Computed values

## C15 Ni₂Y
PBE results
atomic volume: 15.5 Å3/atom
expt.: volume = 15.43 Å³/atom (diffraction)

## MnSe2O6 (space group P21/c)
PBEsol results
atomic volume: 13.6 Å3/atom

## Ge₂S₅Sb₂ (space group Cm)
MACE-MPA-0 (machine-learned potential) results
atomic volume: 25.3 Å3/atom

## HgS₅Zn₄ (space group R3m), +0.5% [11̄00] uniaxial strain
Stillinger-Weber (force field) results
atomic volume: 20.8 Å3/atom

## Mo2PtSe2Te4 (space group P3m1)
rev-vdW-DF2 results
atomic volume: 24.3 Å3/atom

## C₅MoSi₄ (space group P3m1), +0.8% [112̄0] uniaxial strain
PET-OMAD-S (machine-learned potential) results
atomic volume: 10.8 Å3/atom

## Ba₂O₆TiZr (space group P4/mmm), -0.75% isotropic strain within the (001) plane
PBE results
atomic volume: 13.9 Å3/atom

## B₂NP (space group R3m), +1% isotropic strain within the (0001) plane
LDA results
atomic volume: 8.8 Å3/atom

## MnTe (space group P6₃/mmc)
SevenNet-0 (machine-learned potential) results
remark: doubtful: it relaxed to a cell whose proportions differ from the given one's by over 8%
atomic volume: 22.9 Å3/atom
expt.: volume = 24.89 Å³/atom (diffraction)

## AlInN₅Sc₃ (space group Cm)
PBEsol results
atomic volume: 10.9 Å3/atom

## Pd (space group Im-3m)
SCAN results
atomic volume: 15.0 Å3/atom
expt.: Pd (Fm-3m): volume = 14.75 Å³/atom (diffraction)

## MgS₄Zn₃ (space group Pm), -1.2% [010] uniaxial strain
PET-OMat-S (machine-learned potential) results
atomic volume: 20.8 Å3/atom

## HgZnS2 (space group P3m1), at 3 GPa
MACE-MPA-0 (machine-learned potential) results
atomic volume: 22.3 Å3/atom

## beta-SeSn
rev-vdW-DF2 results
atomic volume: 26.8 Å3/atom
expt.: SeSn (Fm-3m): volume = 27.27 Å³/atom (diffraction)

## CuSe (space group P4₂/mmc)
PBE results
atomic volume: 21.7 Å3/atom
expt.: CuSe (P63/mmc): volume = 19.31 Å³/atom (diffraction)

## B3 AlP, +1.6% [110] uniaxial strain
r2SCAN results
atomic volume: 20.7 Å3/atom

## Cl₆GeK₂Sn (space group P4/mmm), under 2 GPa
PBEsol results
atomic volume: 28.4 Å3/atom

## IrRhAl2 (space group P4/mmm)
PBE results
atomic volume: 13.6 Å3/atom

## GeSi9 (space group R3m), -2.25% biaxial strain in the (0001) plane
GFN1-xTB (tight binding) results
atomic volume: 21.5 Å3/atom

## O₆Pb₂SbV (space group Pmm2)
MACE-MPA-0 (machine-learned potential) results
atomic volume: 15.6 Å3/atom

## Ba₂Cu₃O₇Sc (space group Pmmm)
PBE results
atomic volume: 13.3 Å3/atom

## GaInO₆Y₂ (space group P6̄m2), -1% [112̄0] uniaxial strain
r2SCAN results
atomic volume: 13.2 Å3/atom

## Al₄BaPbTe₈ (space group P422), +1.5% isotropic strain within the (001) plane
PBE results
atomic volume: 35.4 Å3/atom

## Ni₅PtSi₃ (space group Amm2), -2.4% isotropic strain within the (001) plane
PBEsol results
atomic volume: 11.4 Å3/atom

## monoclinic NaOH (space group P21/m), -2% uniaxial strain along [100]
PBE results
atomic volume: 11.1 Å3/atom
expt.: unstrained NaOH (P21/m): volume = 10.98 Å³/atom (diffraction)

## Co₂Ge₃Pt₄ (space group Amm2), -0.5% isotropic strain within the (001) plane
PBE results
atomic volume: 14.6 Å3/atom

## ClGa (space group R3̄m)
PBE+D3(BJ) results
atomic volume: 24.9 Å3/atom

## InN₂Sc (space group P4/mmm), +1.5% [001] uniaxial strain
optB88-vdW results
atomic volume: 12.5 Å3/atom

## Li2NiAs2 (space group Cmcm)
MACE-MPA-0 (machine-learned potential) results
atomic volume: 17.1 Å3/atom

## O₄TiV (space group P4̄2₁m), +3% isotropic strain within the (100) plane
PBEsol results
atomic volume: 10.3 Å3/atom

## Ni6Si2Ge (space group P-6), at 20 GPa
r2SCAN results
atomic volume: 10.1 Å3/atom

## Sc4SiO8 (space group C2/m), at 1.5 GPa
CHGNet 0.3.0 (machine-learned potential) results
atomic volume: 11.6 Å3/atom